At the r²SCAN+rVV10 level, KGe2N3 [Cmc21] shows a total magnetic moment per atom of 0.00 μB/atom.

At the r²SCAN level, TiNbAs [No. 62] shows a modulus of elasticity in shear of 89 GPa and a Young's modulus of 227 GPa.

According to r²SCAN, As₂S₅ [No. 43] has a r2SCAN-calculated ε_inf of 5.39.

According to r²SCAN+U, perovskite ScVO₃ has a ρ of 4.62 g/cm³ and a formation energy ΔE_cp relative to the most competing phases of 35 meV/atom.

According to HSE06, As₂Se₅ [No. 43] has a calculated energy band gap of 2.39 eV.

At the r²SCAN level, corundum-type Ga₂O₃ shows a bulk modulus K of 235 GPa. When Ga2O3 (R-3c) is measured, the bulk modulus is 220 GPa (powder, synchrotron X-ray diffraction in a diamond-anvil cell).

According to r²SCAN, the (310) facet of Ta₄NiGa [No. 125] (spin polarisation off) has a WF of 4.30 eV.

According to r²SCAN, ErFe2Co3 [Cmmm] has a formation enthalpy of -0.13 eV per atom.

At the r²SCAN level, MnFeGa₂ [No. 47] shows a bulk modulus K of 121 GPa.

At the r²SCAN level, half-Heusler LiAlSi shows an E(ZrBeSi-type) − E(this structure) of 181 meV/atom.

At the r²SCAN level, PbRuF₆ [No. 2] shows a ρ of 5.66 g/cm³, a formation energy ΔE_cp relative to the most competing phases of 14 meV/atom and a cohesive energy of 4.02 eV per atom.

At the r²SCAN+U level, LiCuPO4 [I-4] shows a ρ of 3.43 g/cm³ and a formation energy ΔE_cp relative to the most competing phases of 33 meV/atom.

At the r²SCAN level, Sr₃RhSn₃ [No. 44] shows a formation enthalpy of -0.68 eV per atom.

According to r²SCAN, the (100) surface of BaCaSi [Pnma] has a surface formation energy of 0.58 J/m^2.

At the r²SCAN+DMFT at 600 K with a fixed double counting, paramagnetic level, Li₂V₆O₁₃ [No. 12] (double counting: fixed, bands: r2scan, kelvin: 600) shows a charge gap of the paramagnetic DMFT solution of 0.0 eV, a largest persistent on-site moment along one axis in the paramagnetic DMFT solution of 1.22 μB and a largest single-axis instantaneous local moment from dynamical mean-field theory of 1.77 μB.

According to r²SCAN+U, Y3MoO6 [R-3] has a ρ of 5.35 g/cm³ and a formation energy ΔE_cp relative to the most competing phases of -6 meV/atom.

At the r²SCAN+rVV10 level, the (001) facet of Tl₄SI₂ [No. 55] shows a surface formation energy of 0.22 J/m^2.

According to r²SCAN, ScCu4In [F-43m] has a total magnetic moment per atom of 0.00 μB/atom.

At the r²SCAN+U level, Cu3Mo2O8(OH)2 [P-1] (remark: the magnetic order is undecided) shows a maximum local magnetic moment of 0.75 μB, a saturation magnetization of 0.17 T and an energy gain of the FM state over the most stable alternative spin configuration of 0.0 meV per magnetic atom.

At the derived from ABINIT (r²SCAN) and from the RPA on formation and cohesion (on r²SCAN's orbitals) level, ZrNi2ZnAl4 [I4/mmm] shows a RPA formation energy minus that of the density functional of 0.021 eV per atom.

At the r²SCAN level, Ca₄Al₆O₁₂Te [No. 217] shows a volume per atom of 16.7 Å^3/atom.

At the G0W0@r²SCAN level, MgB₂O₄ [No. 15] shows a calculated direct–fundamental quasiparticle gap difference (G₀W₀, electron–hole interaction neglected) of 0.26 eV.

At the r²SCAN level, the (100) facet of Ca₄Al₆O₁₂S [No. 217] (remark: perhaps lowered by a distortion) shows a surface formation energy of 1.62 J/m^2.

According to r²SCAN, the (101̄3) facet of Mn₃Si₂Se₆ [No. 163] (remark: perhaps lowered by a distortion) has a surface formation energy of 0.53 J/m^2.